According to r2SCAN, harmonic, Sc10Ti13N27 (space group #12) has a min. optical phonon freq. at Γ (DFT-r2SCAN, neg. if imag.) of -70 cm⁻¹, a maximum Γ-point phonon frequency ω_max (r²SCAN, no non-analytic term correction) of 711 cm⁻¹, a lowest r2SCAN vibrational frequency among modes that double the unit cell (negative for an imaginary mode) of -113 cm⁻¹, a largest-magnitude imaginary frequency in the r2SCAN phonon spectrum (shown as negative, 0 if none) of -113 cm⁻¹ and a highest frequency in the r²SCAN phonon dispersion of 726 cm⁻¹. In the lab, SrF2 (fluorite, Fm-3m) shows a highest zone-centre phonon of 383 cm⁻¹ (300 K). According to r2SCAN, harmonic, SrF2 (space group #189) has a min. optical phonon freq. at Γ (DFT-r2SCAN, neg. if imag.) of 64 cm⁻¹, a maximum Γ-point phonon frequency ω_max (r²SCAN, no non-analytic term correction) of 392 cm⁻¹, a lowest r2SCAN vibrational frequency among modes that double the unit cell (negative for an imaginary mode) of 61 cm⁻¹, a largest-magnitude imaginary frequency in the r2SCAN phonon spectrum (shown as negative, 0 if none) of 0 cm⁻¹, a highest frequency in the r²SCAN phonon dispersion of 415 cm⁻¹ and a ⟨ω_ph⟩ (r2SCAN) of 213 cm⁻¹. At the r2SCAN+rVV10, harmonic level, Cs5BiH2 (space group #65) shows a min. optical phonon freq. at Γ (DFT-r2SCAN, neg. if imag.) of 24 cm⁻¹, a maximum Γ-point phonon frequency ω_max (r²SCAN, no non-analytic term correction) of 657 cm⁻¹, a lowest r2SCAN vibrational frequency among modes that double the unit cell (negative for an imaginary mode) of -6 cm⁻¹ and a highest frequency in the r²SCAN phonon dispersion of 706 cm⁻¹. Measurements on MgSiO3 (R-3) find a highest zone-centre phonon of 802 cm⁻¹ (powder, 293 K, Raman spectroscopy). At the r2SCAN, harmonic level, MgSiO3 (space group #155) shows a min. optical phonon freq. at Γ (DFT-r2SCAN, neg. if imag.) of 231 cm⁻¹, a maximum Γ-point phonon frequency ω_max (r²SCAN, no non-analytic term correction) of 842 cm⁻¹, a lowest r2SCAN vibrational frequency among modes that double the unit cell (negative for an imaginary mode) of 186 cm⁻¹, a largest-magnitude imaginary frequency in the r2SCAN phonon spectrum (shown as negative, 0 if none) of 0 cm⁻¹, a highest frequency in the r²SCAN phonon dispersion of 916 cm⁻¹ and a ⟨ω_ph⟩ (r2SCAN) of 500 cm⁻¹. According to r2SCAN, harmonic, GeS2 (space group #22) has a min. optical phonon freq. at Γ (DFT-r2SCAN, neg. if imag.) of 8 cm⁻¹, a maximum Γ-point phonon frequency ω_max (r²SCAN, no non-analytic term correction) of 453 cm⁻¹ and a highest frequency in the r²SCAN phonon dispersion of 453 cm⁻¹. According to r2SCAN, harmonic, Ta4H3 (space group #220) has a min. optical phonon freq. at Γ (DFT-r2SCAN, neg. if imag.) of 118 cm⁻¹, a maximum Γ-point phonon frequency ω_max (r²SCAN, no non-analytic term correction) of 1442 cm⁻¹, a lowest r2SCAN vibrational frequency among modes that double the unit cell (negative for an imaginary mode) of 80 cm⁻¹, a largest-magnitude imaginary frequency in the r2SCAN phonon spectrum (shown as negative, 0 if none) of 0 cm⁻¹, a highest frequency in the r²SCAN phonon dispersion of 1455 cm⁻¹ and a ⟨ω_ph⟩ (r2SCAN) of 647 cm⁻¹. At the r2SCAN, harmonic level, spinel Dy2MgS4 shows a min. optical phonon freq. at Γ (DFT-r2SCAN, neg. if imag.) of 48 cm⁻¹, a maximum Γ-point phonon frequency ω_max (r²SCAN, no non-analytic term correction) of 336 cm⁻¹, a lowest r2SCAN vibrational frequency among modes that double the unit cell (negative for an imaginary mode) of 42 cm⁻¹, a largest-magnitude imaginary frequency in the r2SCAN phonon spectrum (shown as negative, 0 if none) of 0 cm⁻¹, a highest frequency in the r²SCAN phonon dispersion of 361 cm⁻¹ and a ⟨ω_ph⟩ (r2SCAN) of 197 cm⁻¹. At the r2SCAN, harmonic level, Bi2O3 (space group #186) shows a min. optical phonon freq. at Γ (DFT-r2SCAN, neg. if imag.) of -79 cm⁻¹, a maximum Γ-point phonon frequency ω_max (r²SCAN, no non-analytic term correction) of 547 cm⁻¹, a lowest r2SCAN vibrational frequency among modes that double the unit cell (negative for an imaginary mode) of -69 cm⁻¹, a largest-magnitude imaginary frequency in the r2SCAN phonon spectrum (shown as negative, 0 if none) of -79 cm⁻¹ and a highest frequency in the r²SCAN phonon dispersion of 612 cm⁻¹. At the r2SCAN, harmonic level, La2AgIn (space group #225) shows a min. optical phonon freq. at Γ (DFT-r2SCAN, neg. if imag.) of 50 cm⁻¹, a maximum Γ-point phonon frequency ω_max (r²SCAN, no non-analytic term correction) of 111 cm⁻¹, a lowest r2SCAN vibrational frequency among modes that double the unit cell (negative for an imaginary mode) of -24 cm⁻¹, a largest-magnitude imaginary frequency in the r2SCAN phonon spectrum (shown as negative, 0 if none) of -24 cm⁻¹ and a highest frequency in the r²SCAN phonon dispersion of 122 cm⁻¹. According to r2SCAN, harmonic, BiAlO3 (space group #19) has a min. optical phonon freq. at Γ (DFT-r2SCAN, neg. if imag.) of 69 cm⁻¹, a maximum Γ-point phonon frequency ω_max (r²SCAN, no non-analytic term correction) of 822 cm⁻¹, a lowest r2SCAN vibrational frequency among modes that double the unit cell (negative for an imaginary mode) of 33 cm⁻¹, a largest-magnitude imaginary frequency in the r2SCAN phonon spectrum (shown as negative, 0 if none) of 0 cm⁻¹, a highest frequency in the r²SCAN phonon dispersion of 876 cm⁻¹ and a ⟨ω_ph⟩ (r2SCAN) of 374 cm⁻¹. At the r2SCAN, harmonic level, Fe4AlGeSi4 (space group #123) shows a min. optical phonon freq. at Γ (DFT-r2SCAN, neg. if imag.) of 54 cm⁻¹, a maximum Γ-point phonon frequency ω_max (r²SCAN, no non-analytic term correction) of 502 cm⁻¹, a lowest r2SCAN vibrational frequency among modes that double the unit cell (negative for an imaginary mode) of -71 cm⁻¹, a largest-magnitude imaginary frequency in the r2SCAN phonon spectrum (shown as negative, 0 if none) of -71 cm⁻¹ and a highest frequency in the r²SCAN phonon dispersion of 502 cm⁻¹. According to r2SCAN+rVV10, harmonic, AcAs (space group #225) has a min. optical phonon freq. at Γ (DFT-r2SCAN, neg. if imag.) of 108 cm⁻¹, a maximum Γ-point phonon frequency ω_max (r²SCAN, no non-analytic term correction) of 108 cm⁻¹, a lowest r2SCAN vibrational frequency among modes that double the unit cell (negative for an imaginary mode) of 63 cm⁻¹, a largest-magnitude imaginary frequency in the r2SCAN phonon spectrum (shown as negative, 0 if none) of 0 cm⁻¹, a highest frequency in the r²SCAN phonon dispersion of 167 cm⁻¹ and a ⟨ω_ph⟩ (r2SCAN) of 107 cm⁻¹.